Simulation summary

Ca3Ag2AsP3 [Cm] by DFT (PBEsol) -> volume 20.9 Å³/atom
orthorhombic C$_{7}$Br$_{9}$N [Fdd2] by rVV10 -> hole mass (harmonic mean over directions) 4.029 m_e
monoclinic Na$_{2}$Sb$_{2}$SeS$_{3}$ [C2/m] by PET-OMAD-S (machine-learned potential) -> shear modulus (Hill average) 23.46 GPa, Young's modulus (Hill average) 58.04 GPa, highest zone-centre vibration of the computed cell 248.2 cm⁻¹, energy relative to the Pm order -0.460 meV/atom, Poisson's ratio (Hill average) 0.237, longitudinal speed of sound in a polycrystal 4.045 km/s
HfTi2Zn3 [P4/mmm] by SOGGA11 -> lowest optical phonon at the zone centre (negative if imaginary) 98.91 cm⁻¹
tetragonal Ca$_{2}$NiN$_{2}$ [I4/mmm] by PET-OMat-S (machine-learned potential) -> volume 15.5 Å³/atom [measured: volume 15.56 Å³/atom (297 K, diffraction)]
Zr5N4 [R-3m], at 15 GPa by DFT (r2SCAN) -> change in volume -5.950 %
Nb3TiSi2Sn2 [P-6m2] by hybrid DFT (HSE06) -> formation energy -0.32 eV/atom
La3NbO7 [Pnma] by optPBE-vdW -> hole mass (harmonic mean over directions) 2.720 m_e
orthorhombic MnCo$_{5}$Ga$_{6}$ [Cmmm], using the MnCo$_{5}$Al$_{6}$ cell parameters by DFT (r2SCAN) -> density of states within about 0.4 eV of the Fermi level 0.441 states/eV per atom, spin polarisation near the Fermi level 9.10 %, largest spin moment on one atom 3.355 μB
BaAl2ZrO6 [R32] by DFT (PBEsol) -> hole mass (harmonic mean over directions) 1.028 m_e
rhombohedral Cu$_{2}$TeI$_{6}$ [R$\bar{3}$] by r²SCAN+D3(BJ) -> formation energy -0.37 eV/atom
tetragonal Pt$_{8}$Al [I4/mmm], -3% strain along [001], no Poisson relaxation by DFT (r2SCAN) -> calculated band gap 0.00 eV
orthorhombic Mo$_{4}$Cu$_{3}$ [Fmmm] by DFT (r2SCAN) -> density 9.794 g/cm³, mean distance to the nearest neighbour 2.584 Å, lattice constant a 3.392 Å, lattice constant b 3.900 Å, lattice constant c 29.45 Å, mean distance from the Cu site to its 14 nearest neighbours 2.799 Å
Ta2SnS4Te2 [P3m1] by rev-vdW-DF2 -> density of states within about 0.2 eV of the Fermi level 0.691 states/eV per atom
monoclinic C$_{3}$H$_{6}$MoN$_{2}$O$_{6}$ [P2$_{1}$/m], at 3 gigapascals by rVV10 -> volume 9.5 Å³/atom [measured: C3H6MoN2O6 (P21/m) at ambient pressure: volume 10.82 Å³/atom (173 K, diffraction)]
hexagonal calcium nitride [P6$_{3}$/mmc] by DFT (r2SCAN) -> formation energy -0.89 eV/atom [measured: Ca3N2 (Ia-3): formation enthalpy -103.2 kcal/mol]
trigonal Sc$_{3}$UCo$_{6}$Ge$_{2}$ [P3m1], +1% equibiaxial strain in (0001) by PET-OMat-S (machine-learned potential) -> energy relative to the unstrained cell 2.090 meV/atom, mean in-plane stress, positive in tension 2.321 GPa
monoclinic Sr$_{2}$LaWO$_{6}$ [C2/m] by DFT (r2SCAN) -> density of states within about 0.2 eV of the Fermi level 0.440 states/eV per atom
tetragonal TiCu$_{2}$Zn [P4/mmm] by RPA@r²SCAN -> formation energy -0.07 eV/atom
rhombohedral LiTaSe$_{3}$ [R3c] by MACE-MPA-0 (machine-learned potential) -> lowest optical phonon at the zone centre (negative if imaginary) 28.96 cm⁻¹
rhombohedral CdZnSSe [R3m] by SOGGA -> calculated band gap 0.67 eV [measured: Cd0.5Zn0.5S0.5Se0.5 (wurtzite, P63mc): band gap 2.43 eV (film, 300 K, optical transmission)]
monoclinic Sr$_{2}$CaCl$_{6}$ [C2/m] by DFT (r2SCAN) -> density 2.810 g/cm³, mean distance to the nearest neighbour 2.782 Å, lattice constant a 12.16 Å, lattice constant b 4.127 Å, lattice constant c 10.08 Å, β of the conventional cell 91.44 °
orthorhombic ordered Ni$_{2}$Si$_{0.5}$Ge$_{0.5}$ [Pmn2$_{1}$] by DFT (PBEsol) -> formation energy -0.49 eV/atom
orthorhombic YCoMn [Pmma] by hybrid DFT (HSE06) -> lowest optical phonon at the zone centre (negative if imaginary) 86.42 cm⁻¹